DFT results

With PBEsol, we obtain for monoclinic lithium metahafnate (Li<sub>2</sub>HfO<sub>3</sub>) (C2/c) a mean bond length between the Hf site and its 6 nearest neighbours of 2.073 Å.
Calculations on hexagonal zirconium(III) nitride (ZrN) (P6<sub>3</sub>/mmc) (-4.5% biaxial strain parallel to (0001), zero out-of-plane strain) with PET-OMat-S (machine-learned potential) yield a minimum optical phonon frequency ω<sub>min</sub> at the Γ point (imaginary modes negative) of 193.7 cm-1.
Calculations on YCu2Lu (Fm-3m) with PBEsol yield an elastic constant C<sub>44</sub> of 43.18 GPa, a ν<sub>H</sub> of 0.288, an isotropic aggregate V<sub>P</sub> of 4.046 km s⁻¹, an isotropic aggregate V<sub>S</sub> of 2.206 km s⁻¹ and a Debye characteristic temperature from elastic data of 272.9 K.
With PBEsol, we obtain for tetragonal lead ferrotantalate (Pb<sub>2</sub>FeTaO<sub>6</sub>) (P4/mmm) (+2.4% biaxial strain parallel to (001)) (remark: not the ground state) a density of states within about 0.2 eV of the Fermi energy of 0.336 states/eV per atom, a spin polarization near E<sub>F</sub> of -53.16 %, a maximum local spin moment of 2.779 μB, an energy relative to the unstrained structure of 12.92 meV per atom and a direction-averaged in-plane stress σ<sub>ip</sub> (positive for tension) of 6.733 GPa. In experiments on unstrained Pb2FeTaO6 (alloy, R3m), the ordered moment is 3.08 μB (for Fe, 10 K, neutron powder diffraction).
Calculations on rhombohedral bismuth iron oxide (+3.6% biaxial strain parallel to (0001), zero out-of-plane strain) with PBE yield a calculated band gap of 1.03 eV.
Calculations on tetragonal VNi<sub>3</sub> (I4/mmm) (using the VPd<sub>3</sub> cell parameters) with PBE yield a density of states within about 0.2 eV of the Fermi energy of 0.977 states/eV per atom, a mean Fermi velocity ⟨v<sub>F</sub>⟩ of 2.054 10⁵ m/s and a maximum local spin moment of 0.000 μB.
With MACE-MPA-0 (machine-learned potential), we obtain for trigonal Sb<sub>2</sub>GaP<sub>2</sub>As (P3m1) (remark: without LO-TO splitting) a top zone-centre optical mode of 327 cm-1.
With r²SCAN, we obtain for α-cristobalite SiO2 (P41212) (remark: doubtful: it includes the strain energy of another functional's geometry) a ΔE<sub>f</sub> of -3.05 eV atom⁻¹. Experimentally, SiO2 (P41212) has a formation enthalpy of -909.5 kJ/mol (α-cristobalite, 298 K).
Calculations on orthorhombic GeHfO<sub>4</sub> (Cmmm) (uniaxially strained by -0.8% along [001]) with PBE yield an energy relative to the unstrained structure of 0.815 meV per atom and a uniaxial stress (tension positive) of -2.781 GPa.
Calculations on β-trisilicon tetranitride (P6<sub>3</sub>/m) (relaxed from P63) with PBE yield an elastic constant C<sub>33</sub> of 520.6 GPa, an elastic constant C<sub>44</sub> of 100.0 GPa and an energy relative to the P63/m phase of 0.00 meV per atom. As measured, it has a C33 of 600 GPa (β, whiskers) and a C44 of 108 GPa (β, single crystal).
With PBE, we obtain for a two-dimensional structure of VSnS<sub>4</sub> (uniaxial ΔL/L<sub>0</sub> = -1% along the in-plane direction orthogonal to a shortest lattice vector) a work function Φ of 5.91 eV.
With HSE06@PBE, we obtain for orthorhombic Si<sub>2</sub>GeO<sub>6</sub> (C222) a calculated min. direct gap of 6.452 eV.
Calculations on monoclinic Ga<sub>2</sub>ScIn<sub>3</sub>N<sub>6</sub> (C2) with LDA yield a conduction-band effective mass of 0.14 m0.
Calculations on Cd3Se2Te (Immm) with PBEsol yield a density ρ of 7.184 g/cc, an average nearest-neighbor distance of 2.808 Å, a lattice parameter a of 4.031 Å, a b-axis lattice constant of 5.802 Å, a c lattice constant of 12.31 Å and a mean bond length between the Cd site and its 6 nearest neighbours of 2.887 Å.
With GW (G0W0@PBE), we obtain for alpha-germanium(II) sulfide a calculated min. direct gap of 1.522 eV. Experiment gives it a smallest direct gap of 1.6 eV (single crystal, room-temperature absorption).
Calculations on rhombohedral CdZnSeTe (R3m) (uniaxially strained by +1.5% along [1-100]) with PBEsol yield a minimum optical phonon frequency ω<sub>min</sub> at the Γ point (imaginary modes negative) of 37.63 cm-1.